Simulation summary

## gallium nitride (GaN), +0.8% biaxial strain in the (11-20) plane
PBEsol results
cell volume per atom: 11.5 Å³/atom
experiment: unstrained GaN (P63mc): volume = 11.52 Å³/atom (diffraction)

## FeSi-type CoGe, at 20 GPa
SevenNet-0 (machine-learned potential) results
cell volume per atom: 11.5 Å³/atom

## iron cobalt sulfide (FeCo3S8) in R-3, No. 148
PBE results
cell volume per atom: 13.7 Å³/atom

## ordered Cd0.5Zn0.5S in P3m1, No. 156
WC results
cell volume per atom: 21.8 Å³/atom